Computed values

Calculations on MgIrRhAl (space group No. 216) with PET-OMat-S (machine-learned potential) yield a longitudinal speed of sound in a polycrystal of 5.416 km/s, a transverse speed of sound in a polycrystal of 3.061 km/s and an elastic Debye temperature of 418.4 K. Experimentally, ZrGeO4 (I41/a) has a bulk modulus of 238 GPa (high-pressure angle-dispersive powder X-ray diffraction). With DFT-PBEsol, we obtain for ZrGeO$_{4}$ (space group No. 166) a bulk modulus of 217 GPa. Calculations on CuZnAs (space group P63mc) (-3% biaxial strain in the (11-20) plane) with DFT-r2SCAN yield a volume of 17.1 Å³ per atom. Calculations on GeAs$_{4}$STe$_{6}$ (space group No. 164) with rev-vdW-DF2 yield a formation energy of -0.05 eV per atom. With MACE-MPA-0 (machine-learned potential), we obtain for Mn$_{4}$FeGe (space group No. 65) a volume of 11.4 Å³ per atom. Calculations on CsLiZrF$_{6}$ (space group No. 149) (-1.5% (0001) biaxial strain) with G0W0+BSE yield a binding energy of the lowest direct exciton of 3.709 eV, an energy of the lowest bright exciton of 7.887 eV and a refractive index at 589 nm with excitons of 1.466. With HSE06+D3(BJ), we obtain for C4H6N4O3Se2 (space group P-1) (-2.4% biaxial strain in the (100) plane, other dimensions held) a theoretical smallest direct gap of 4.189 eV. With DFT-PBEsol, we obtain for HgMnSeTe (space group No. 115) (remark: not the ground state) a magnetic moment of 1.24 μB per atom. Calculations on ordered AlP$_{0.875}$As$_{0.125}$ (space group No. 42) with SCAN0 yield a theoretical smallest direct gap of 3.103 eV. With DFT-r2SCAN, we obtain for CuNi2InSb (space group P3m1) a volume of 15.8 Å³ per atom. Calculations on Ga2Al2PSb3 (space group C2) (on the lattice of Ga2Al2AsSb3) with DFT-PBEsol yield a theoretical band gap of 0.66 eV. With DFT (LDA), we obtain for CdSn$_{4}$Se$_{5}$ (space group No. 139) a volume of 25.6 Å³ per atom.